Simulation summary

Compound  Symmetry  System  Functional  Remark  Result  measured
AgCN  No. 160  -  r2SCAN+D3(BJ)  doubtful: it relaxed to a cell whose proportions differ from the given one's by over 8%  atomic volume 16.9 Å³ per atom  -
LaPd2Al2  P4/nmm  +1% biaxial strain in the (001) plane  DFT (PBEsol)  -  unit-cell parameter a 4.432 angstrom; c 9.847 angstrom; calculated density 6.965 g/cm^3; average nearest-neighbor distance ⟨dNN⟩ 2.658 angstrom; minimum distance from Al to its nearest neighbors 2.474 angstrom; longest Al–neighbour distance in the first coordination sphere 2.544 angstrom  unstrained LaPd2Al2 (tetragonal CaBe2Ge2 type, P4/nmm): a = 4.439, c = 9.915 Å (powder X-ray diffraction)
Zn₁₂MoCr₂  No. 87  -  DFT (PBEsol)  -  net magnetization 0.49 μ_B/atom  -
ordered Cd₀.₂Hg₀.₈S₀.₄Se₀.₆  No. 44  -  PET-OMAD-S (machine-learned potential)  -  bulk modulus B 53 GPa  -
Pt₂TiSe₅Te  No. 8  -  HSE06 hybrid DFT  -  calculated direct band gap 0.727 eV  -
MnCuRbTe₂  No. 119  +2.4% uniaxial strain along [001]  MACE-MPA-0 (machine-learned potential)  -  strain energy 1.427 meV atom⁻¹; uniaxial normal stress (compression negative) 0.656 GPa  -
NbSi₂C₃  No. 156  at 3 GPa  r2SCAN meta-GGA  -  unit-cell parameter a 3.141 angstrom; c 16.04 angstrom; calculated density 4.486 g/cm^3; average nearest-neighbor distance ⟨dNN⟩ 1.930 angstrom; minimum distance from C to its nearest neighbors 1.879 angstrom; longest C–neighbour distance in the first coordination sphere 2.065 angstrom  -
PtTiZr₂S₈  No. 10  +1.2% uniaxial strain along [010]  SevenNet-l3i5+D3(BJ) (machine-learned potential)  -  strain energy 1.036 meV atom⁻¹; uniaxial normal stress (compression negative) 1.409 GPa  -
PtAuF4  C2/m  -  DFT-LDA  -  atomic volume 14.5 Å³ per atom  -
Al₃NAs₂  No. 164  -  DFT (PBEsol)  -  atomic volume 14.6 Å³ per atom  -
Ag₂LiPSe₄  No. 82  on the lattice of LiAg2SbSe4  GW (G0W0 from r2SCAN)  -  calculated direct band gap 2.135 eV  -
Co₄Mn₃Si  No. 139  -  optPBE-vdW  -  density of states within about 0.2 eV of the Fermi energy 0.577 states/eV per atom; spin polarization near the Fermi level 97.85 %; maximum local spin moment 2.923 Bohr magnetons  -
Pb₃SnMg₂Fe₆  No. 44  at 9 GPa  HSE06 hybrid DFT  -  calculated band gap 0.00 eV  -
ordered Mg₀.₄Cd₀.₆S₀.₈Se₀.₂  No. 119  on the lattice of Mg2Zn3S4Se  PET-OMat-S (machine-learned potential)  -  C44 16.78 GPa; Voigt-Reuss-Hill Poisson ratio ν_VRH 0.449; polycrystalline longitudinal elastic wave velocity vl 4.976 km/s; polycrystalline transverse sound velocity 1.514 km/s; ΘD (elastic) 183.3 K  -
GaNi₆Mn  No. 187  -  HISS  -  calculated band gap 0.00 eV  -
Hf2W2C3  C2/m  -  AM05  -  density of states within about 0.2 eV of the Fermi energy 0.408 states/eV per atom  -
Hf₃O  No. 155  -  r2SCAN meta-GGA  -  density of states within about 0.4 eV of the Fermi energy 0.448 states/eV per atom  -
Pt₃Ta  No. 221  +1% biaxial strain in the (110) plane  SevenNet-0 (machine-learned potential)  -  atomic volume 16.1 Å³ per atom  unstrained Pt3Ta (Pmmn): volume = 15.39 Å³/atom (diffraction)
CaSi2  P42/mnm  -  HSE06 hybrid DFT  -  calculated band gap 0.00 eV  CaSi2 (Cc type, tetragonal): band gap = 0 eV (a metal, no gap)
CoPu₂  No. 189  +3.6% biaxial strain in the (0001) plane  DFT (PBEsol)  -  calculated band gap 0.00 eV  -
ZrNi2As2  I4/mmm  -  PET-OMat-S (machine-learned potential)  -  atomic volume 15.1 Å³ per atom  -
CoTeMoO₆  No. 18  -  rVV10  not the ground state  formation enthalpy -1.52 eV atom⁻¹  -
CuRhLu₂Ge₄  No. 38  -  r2SCAN meta-GGA  -  longest Lu–neighbour distance in the first coordination sphere 3.420 angstrom  -
Eu2H3Cl  P-3m1  +2.4% biaxial strain in the (0001) plane  DFT (PBEsol)  -  atomic volume 15.1 Å³ per atom  -